We ran ωB97X on Hg1 Pb2 Se6 Sn3 in C2/m (-3% uniaxial strain along [010]) and found that its calculated band gap Eg is 4.20 eV.
We ran M06-SX on C1 Si7 in P-4m2 (+1% biaxial strain in the (001) plane, other dimensions held) (remark: doubtful) and found that its calculated band gap Eg is 0.28 eV.
When Ga1 Li1 Se4 Si1 in I-4 is calculated with HISS, the calculated band gap Eg is 4.14 eV.
When Mo3 Ta2 in Fmmm is calculated with HSE06, the calculated band gap Eg is 0.00 eV.
We ran HSE06 on Al1 Ga1 Hf1 in P4/nmm and found that its calculated band gap Eg is 0.00 eV.
When B1 N2 Na2 Rb1 in I4/mmm (on the lattice of KNa2BN2) is calculated with MS1, the calculated band gap Eg is 2.86 eV.
We ran HSE06 on Hf4GaP in I422 and found that its calculated band gap Eg is 0.00 eV.
When B1 Be2 F2 O3 Rb1 in R32 is calculated with PBEsol, the calculated band gap Eg is 6.07 eV. As measured, it has an optical gap of 8.18 eV (UV absorption edge).
When B1 Ba1 F2 In1 O3 in P6_3/m is calculated with r2SCAN, the calculated band gap Eg is 4.41 eV.
We ran TPSSh on AuIrS2 in R-3m and found that its calculated band gap Eg is 1.81 eV.
We ran r2SCAN on Cd1 Mg1 S1 Se1 in P3m1 (at 1 GPa) and found that its calculated band gap Eg is 1.80 eV.
When platinum diphosphide in C2/c is calculated with PBEsol, the calculated band gap Eg is 0.00 eV.